crystal & symmetry & case & functional & remark & result & experiment \\
\hline
Cs$_{2}$SnBrI$_{5}$ & #107 & (001) in-plane biaxial strain of -1.2% & PBE+D3 & - & energy relative to the unstrained cell 0.789 meV/atom; mean in-plane stress, positive in tension -0.254 GPa & - \\
HfZn$_{3}$ & #221 & - & GGA-PBEsol & without LO-TO splitting & top optical phonon 196 cm⁻¹ & - \\
Sn$_{3}$GeSi$_{2}$N$_{8}$ & #6 & +1.5% axial strain in the [010] direction & optB88-vdW & - & mean electron mass 0.23 electron masses & - \\
CuSn$_{5}$O$_{6}$ & #99 & (001) in-plane biaxial strain of +1.2% & rev-vdW-DF2 & - & strain normal to the (001) plane -1.105 % & - \\
MgZnW$_{2}$O$_{8}$ & #3 & at 4 gigapascals & B3LYP & - & calculated smallest direct gap 4.723 eV & - \\
CdSnO$_{2}$ & #11 & - & PBE+D3(BJ) & - & mean electron mass 0.42 electron masses & - \\
2H-WSe2 & P63/mmc & +3% biaxial strain in the (0001) plane & PBE+D3(BJ) & without LO-TO splitting & top optical phonon 297 cm⁻¹ & unstrained WSe2 (P63/mmc): highest zone-centre phonon 310 cm⁻¹ (resonant Raman scattering) \\
InGaN$_{2}$ & #156 & shear strain of +3.6% between the [0001] and [1$\bar{1}$00] directions & PW91 & - & mean electron mass 0.06 electron masses & - \\
CaHgBiF & #129 & lattice fixed to that of CaCdBiF & LDA & - & calculated band gap 0.00 eV & - \\
HfSnSi$_{2}$O$_{8}$ & #119 & shear strain of +4.5% between the [100] and [001] directions & GGA-PBE & - & energy relative to the unstrained cell 6.377 meV/atom; shear stress 4.074 GPa & - \\
Al2O3 & R3m & -3% biaxial strain in the (0001) plane & GGA-PBEsol & - & calculated band gap 4.66 eV & unstrained Al2O3 (hR10, R-3c): band gap 8.7 eV (ceramic, >99% purity) \\
W$_{2}$S$_{3}$Se & - & 2D sheet, uniaxially strained by +1.5% along a shortest lattice vector & GGA-PBEsol & doubtful & ionization potential 5.38 eV & - \\
MnZn4S5 & P63mc & - & SevenNet-0 (machine-learned potential) & - & lowest optical phonon at the zone centre (negative if imaginary) 21.68 cm⁻¹ & - \\
EuCoPdAl$_{9}$ & #187 & - & GGA-PBEsol & - & energy of formation -0.40 eV per atom & - \\
SnGeSiS$_{6}$ & #9 & (001) in-plane biaxial strain of -1% & PET-OMat-S (machine-learned potential) & - & volume 25.5 Å³ per atom & - \\
anhydrite (calcium sulphate) & - & (010) biaxial strain, ε$_{∥}$ = -4.5%, ε$_{⊥}$ = 0 & PET-MAD-S 1.6 (machine-learned potential) & - & energy relative to the unstrained cell 31.39 meV/atom; mean in-plane stress, positive in tension -9.950 GPa & - \\
Cd$_{2}$WC$_{2}$ & #44 & - & MACE-MPA-0 (machine-learned potential) & doubtful: it relaxed to a cell whose proportions differ from the given one's by over 8%; without LO-TO splitting & top optical phonon 514 cm⁻¹ & - \\
GePb$_{2}$O$_{6}$ & #5 & - & AM05 & doubtful & hole mass (harmonic mean over directions) 2.220 m_e & - \\
Nb8N5 & Cmmm & - & PET-OMat-S (machine-learned potential) & - & energy of formation -0.88 eV per atom & - \\
rock-salt germanium monoselenide & #225 & - & rVV10 & - & volume 23.6 Å³ per atom & GeSe (Pnma): volume 22.57 Å³/atom (diffraction) \\
W2Mo2S3Se5 & Pm & +1.2% biaxial strain in the (001) plane & HSE06@PBE & - & calculated band gap 1.15 eV & - \\
Al$_{6}$NAs$_{5}$ & #156 & - & LDA & - & lowest optical phonon at the zone centre (negative if imaginary) 35.24 cm⁻¹ & - \\
In2SeS & Pm & -3% uniaxial strain along [100] & MACE-MPA-0+D3(BJ) (machine-learned potential) & - & volume 28.1 Å³ per atom & - \\
MnTaC2 & Amm2 & - & GGA-PBE & - & density of states within about 0.2 eV of the Fermi level 0.534 states/eV per atom; mean Fermi velocity 3.421 10⁵ m/s; spin polarisation near the Fermi level -36.99 %; largest spin moment on one atom 0.911 μB & - \\